Computed values

Formula & Symmetry & Case & Functional & Remark & Result & experiment \\
\hline
Sn3GeSe8 & P-3m1 & - & TASK & - & computed band gap 0.5 eV & - \\
WNbS2Te2 & P-6m2 & - & rev-vdW-DF2 & - & formation energy -0.6 eV/atom & - \\
ordered WGe0.5Si1.5 & I41md & +1% strain applied along the [001] axis & MACE-MPA-0 (machine-learned potential) & - & energy relative to the unstrained cell 2.146 meV/atom; uniaxial stress, positive in tension 4.889 GPa & - \\
ordered Sn0.5Ge0.5N & Ima2 & biaxial ε_∥ = -1.5%, (001) plane & DFT (PBEsol) & - & mean electron effective mass 0.26 m_e & - \\
TiTaGeSi3 & C2 & biaxial ε_∥ = -3.6%, (100) plane & PET-OMAD-S (machine-learned potential) & - & volume 14 Å³/atom & - \\
ordered MnSe0.5Te0.5 & P-4m2 & cell parameters taken from Zn2SeTe & DFT (PBE) & - & mean distance to the nearest neighbour 2.542 Å; mean distance from the Mn site to its 4 nearest neighbours 2.585 Å & - \\
Gd2AuSn4 & P-4m2 & - & DFT (PBEsol) & - & density 9.177 g/cm³; mean distance to the nearest neighbour 2.946 Å; lattice constant a 4.456 Å; lattice constant c 8.987 Å; mean distance from the Sn site to its first shell of neighbours 3.284 Å & - \\
SrPbHf2O6 & P42/mcm & - & DFT (PBEsol) & - & density 9.165 g/cm³; mean distance to the nearest neighbour 2.176 Å; lattice constant a 5.724 Å; lattice constant c 8.269 Å & - \\
Ta3VO10 & Pm & - & optB88-vdW+U & - & hole mass (harmonic mean over directions) 2.942 m_e & - \\
α-NaAlO2 & R-3m & +2.4% biaxial strain in the (0001) plane & GW (G₀W₀@PBEsol) & - & computed smallest direct gap 6.991 eV & - \\
Co2PtNi9 & P4/mmm & - & PET-OMat-S (machine-learned potential) & - & formation energy 0.0 eV/atom & - \\
BeCo2O3 & Imm2 & biaxially strained by -3% in the (001) plane, cell otherwise fixed & DFT (PBE) & - & net magnetic moment 0.0 μB/atom & - \\
InTe & - & sheet & DFT (PBE) & without LO-TO splitting & highest zone-center phonon frequency 192 cm-1 & - \\
Zn2PBr & - & free-standing 2D crystal, uniaxial strain ε_xx = +0.75%, x ∥ shortest lattice vector & DFT (PBEsol) & - & mean distance to the nearest neighbour 2.352 Å; height between the outermost atoms 3.619 Å; shortest distance from P to its first shell of neighbours 2.249 Å; longest distance from P to its first shell of neighbours 2.292 Å; transverse strain in the plane -0.347 % & - \\
Y2S3 & - & free-standing 2D crystal & HSE06@PBE & - & computed smallest direct gap 4.021 eV & - \\
ordered W0.5Mo0.5N & P3m1 & biaxial ε_∥ = -1.5%, (10-10) plane & DFT-LDA & doubtful: the k-mesh, or the interpolation on it, may be too coarse & mean Fermi velocity 3.612 10⁵ m/s & - \\
CuPt-ordered In0.5Ga0.5P & - & - & SevenNet-0 (machine-learned potential) & - & volume 24 Å³/atom & - \\
ordered MgS0.25Se0.25Te0.5 & P-42m & biaxial ε_∥ = +0.5%, (001) plane & MACE-MPA-0 (machine-learned potential) & - & volume 30 Å³/atom & - \\
ordered Sr0.5Ba0.5H2 & P4/mmm & - & MACE-MPA-0 (machine-learned potential) & - & formation energy -0.6 eV/atom & - \\
Mo3WS5Se3 & P3m1 & +1.6% biaxial strain in the (0001) plane, other dimensions held & PBE+D3(BJ) & - & mean distance to the nearest neighbour 2.446 Å; shortest distance from Mo to its first shell of neighbours 2.412 Å; longest distance from Mo to its first shell of neighbours 2.532 Å & - \\
PbSnO3 & P4mm & on the lattice of PbTiO3 & DFT (PBEsol) & - & lowest optical phonon at the zone centre (negative if imaginary) 54.09 cm⁻¹; mean electronic relative permittivity 5.882 & - \\
LuGa2AlO6 & R3 & - & MACE-MPA-0 (machine-learned potential) & - & shear modulus (Hill average) 77.61 GPa; Young's modulus (Hill average) 204.1 GPa; elastic constant C11 319.0 GPa; elastic constant C12 157.3 GPa; elastic constant C13 110.2 GPa; elastic constant C33 276.8 GPa & - \\
ordered Hg0.5Mg0.5Se0.5Te0.5 & P4/mmm & - & DFT (PBEsol) & - & density 7.334 g/cm³; mean distance to the nearest neighbour 2.879 Å; lattice constant a 4.071 Å; lattice constant c 5.894 Å; mean distance from the Mg site to its 6 nearest neighbours 2.902 Å & - \\
ScNbO4 & P-4m2 & on the lattice of YNbO4 & DFT-LDA & - & computed smallest direct gap 1.929 eV & unstrained ScNbO4 (monoclinic wolframite-type, P2/c): band gap = 4.8 eV (powder, UV-vis diffuse reflectance) \\